Calculated properties

SnSi<sub>6</sub>C<sub>3</sub> (#8), P = 6 GPa
functional: PET-MAD-S 1.6 (machine-learned potential)
volume per atom: 13.2 Å^3/atom

InN (#225), lattice fixed to that of YN
functional: MACE-MPA-0 (machine-learned potential)
K<sub>0</sub>: 90 GPa
observed: unstrained InN (Fm-3m): bulk modulus 170 GPa

orthorhombic NiGe, (100) in-plane biaxial strain of -1.6%
functional: PBE
average DOS within approximately ±0.2 eV of the Fermi level: 0.293 states/eV per atom

LaOs<sub>4</sub>Sb<sub>12</sub> (#204)
functional: PBEsol+U
average DOS within approximately ±0.4 eV of the Fermi level: 0.324 states/eV per atom

Hf<sub>4</sub>NbN<sub>5</sub> (#139), (100) in-plane biaxial strain of +1.2%
functional: PBE
volume per atom: 11.7 Å^3/atom

HfGeSi (#43)
functional: LDA
average DOS within approximately ±0.2 eV of the Fermi level: 0.336 states/eV per atom

CoZnTe<sub>2</sub> (#115)
functional: PBEsol
ΔH<sub>f</sub>: -0.04 eV/atom

Al<sub>2</sub>Se<sub>3</sub> (#9)
functional: r²SCAN
harmonic mean of the directional hole effective masses: 1.084 m0

aluminium trichloride (AlCl₃) (No. 167)
functional: PBE
K<sub>0</sub>: 36 GPa

AuGaSe<sub>2</sub> (#121)
functional: LDA
average DOS within approximately ±0.2 eV of the Fermi level: 0.181 states/eV per atom

SnGeSSe (R3m)
functional: PBE0@PBE
calculated energy gap: 0.86 eV

HfPbSe<sub>2</sub>Te<sub>2</sub>, isolated sheet, lattice fixed to that of HfSnSe<sub>2</sub>Te<sub>2</sub>
functional: PBE
remark: doubtful
E<sub>vac</sub> − E<sub>F</sub>: 4.86 eV

TiSiC<sub>2</sub> (#160), uniaxial strain ∥ [0001]: +1.6%, transverse dimensions constant
functional: PBEsol
remark: without LO-TO splitting
maximum zone-center phonon frequency (no LO-TO splitting): 729 1/cm

W<sub>2</sub>Mo<sub>2</sub>S<sub>3</sub>Se<sub>5</sub> (#156)
functional: PBE+D3(BJ)
calculated minimum vertical band gap: 0.742 eV

HfVS4, sheet
functional: PBE
total magnetic moment per atom: 0.17 μ_B/atom

PtIrSi (F-43m)
functional: PBE
average DOS within approximately ±0.2 eV of the Fermi level: 0.309 states/eV per atom
avg. Fermi velocity v<sub>F</sub>: 10.07 10⁵ m/s